DFT results

At the PBEsol level, CoMg3O4 [Pm] shows a density of 3.471 g/cm³, an avg. NN distance r_NN of 1.960 Å, a lattice parameter a of 5.020 Å, a b-axis length of 3.284 Å, a unit-cell edge length c of 5.684 Å and a β angle of the conventional unit cell of 90.10 deg. At the r²SCAN level, PbCaZr2O6 [P4/mmm] shows a density of 6.177 g/cm³, an avg. NN distance r_NN of 2.227 Å, a lattice parameter a of 4.133 Å, a unit-cell edge length c of 8.274 Å and a ⟨d_NN⟩ (Pb site, 12-fold coordination) of 2.965 Å. At the PBEsol level, hexagonal close-packed germanium shows a density of 6.596 g/cm³, an avg. NN distance r_NN of 2.909 Å, a lattice parameter a of 2.909 Å, a unit-cell edge length c of 4.991 Å and a smallest separation between any germanium atom and another atom of 2.909 Å. As measured, Ge (fcc, Fd-3m) has a density of 5.32 g/cm³ (293 K). At the r²SCAN level, K3VO4 [I-42m] shows a density of 2.398 g/cm³, an avg. NN distance r_NN of 2.066 Å, a lattice parameter a of 5.595 Å, a unit-cell edge length c of 10.27 Å and a ⟨d_NN⟩ (K site, 4-fold coordination) of 2.641 Å. Measurements on it find a = 5.93, c = 8.11 Å (diffraction). According to PBE, tetragonal strontium dicarbide [I4/mmm] has a density of 3.213 g/cm³, an avg. NN distance r_NN of 1.765 Å, a lattice parameter a of 4.118 Å, a unit-cell edge length c of 6.806 Å and a ⟨d_NN⟩ (Sr site, 10-fold coordination) of 2.938 Å. Measurements on it find a density of 3.2 g/cm³ (tetragonal) and a = 4.11, c = 6.68 Å (tetragonal). At the PBEsol level, cubic potassium tantalum oxide (at a pressure of 4 GPa) shows a density of 7.166 g/cm³, an avg. NN distance r_NN of 2.144 Å and a ⟨d_NN⟩ (K site, 3-fold coordination) of 2.800 Å. When KTaO3 (perovskite, Pm-3m) at ambient pressure is measured, the density is 6.97 g/cm³. At the PBE+D3(BJ) level, AgP2SbSe6 [C2] shows a density of 5.085 g/cm³, an avg. NN distance r_NN of 2.330 Å, a lattice parameter a of 6.524 Å, a b-axis length of 11.48 Å, a unit-cell edge length c of 6.996 Å and a β angle of the conventional unit cell of 107.4 deg. At the PBEsol level, BaAgTeF [P4/nmm] shows a density of 6.830 g/cm³, an avg. NN distance r_NN of 2.747 Å, a lattice parameter a of 4.486 Å, a unit-cell edge length c of 9.466 Å and a ⟨d_NN⟩ (Ag site, 4-fold coordination) of 2.847 Å. At the PBEsol level, ZrMnCu2 [P4mm] shows a density of 7.809 g/cm³, an avg. NN distance r_NN of 2.606 Å, a lattice parameter a of 4.164 Å, a unit-cell edge length c of 10.05 Å and an average first-shell bond length around the Mn site of 2.670 Å. At the PBEsol level, Cr3Si-type Nb3Pt (uniaxial [110] strain of -1%) shows a density of 11.71 g/cm³, an avg. NN distance r_NN of 2.632 Å, a shortest center-to-vertex distance in the Nb coordination polyhedron of 2.556 Å, a maximum first-shell bond length around niobium of 3.155 Å and a mean transverse normal strain of 0.346 %. In experiments on unstrained Nb3Pt (Pm-3n), the density is 11.5 g/cm³. According to rVV10, In2ClI [Amm2] has a density of 4.726 g/cm³, an avg. NN distance r_NN of 3.046 Å, a lattice parameter a of 4.730 Å, a b-axis length of 4.696 Å, a unit-cell edge length c of 12.40 Å and an average first-shell bond length around the In site of 3.442 Å. At the PBE level, 4H-silicon carbide [P6_3mc] (P63mc symmetry prior to optimization) shows a density of 3.175 g/cm³, an avg. NN distance r_NN of 1.894 Å, a lattice parameter a of 3.093 Å, a unit-cell edge length c of 10.12 Å and a smallest separation between any silicon atom and another atom of 1.892 Å. Measurements on it find a density of 3.2 g/cm³ (4-layer polytype, ceramic, sintered, mixed 4H/6H, powder with 1.69 wt% O) and a = 3.081, c = 10.085 Å (4H). At the PBE+D3(BJ) level, AgAsO2 [P4mm] shows a density of 6.804 g/cm³, an avg. NN distance r_NN of 2.092 Å, a lattice parameter a of 3.653 Å, a unit-cell edge length c of 3.928 Å and a ⟨d_NN⟩ (As site, 4-fold coordination) of 1.989 Å. According to PBE+D3(BJ), ScNbAs2Cl2 [P-6m2] has a density of 4.995 g/cm³, an avg. NN distance r_NN of 2.663 Å, a lattice parameter a of 3.142 Å, a unit-cell edge length c of 13.94 Å and a ⟨d_NN⟩ (Sc site, 12-fold coordination) of 2.968 Å. At the r²SCAN level, In4P2BiSb [R3m] shows a density of 5.705 g/cm³, an avg. NN distance r_NN of 2.643 Å, a lattice parameter a of 4.429 Å, a unit-cell edge length c of 43.80 Å and a ⟨d_NN⟩ (Bi site, 4-fold coordination) of 2.854 Å. At the PBE level, GaAl2N2As [Imm2] shows a density of 4.450 g/cm³, an avg. NN distance r_NN of 2.024 Å, a lattice parameter a of 3.288 Å, a b-axis length of 10.60 Å, a unit-cell edge length c of 4.852 Å and a ⟨d_NN⟩ (N site, 4-fold coordination) of 1.963 Å.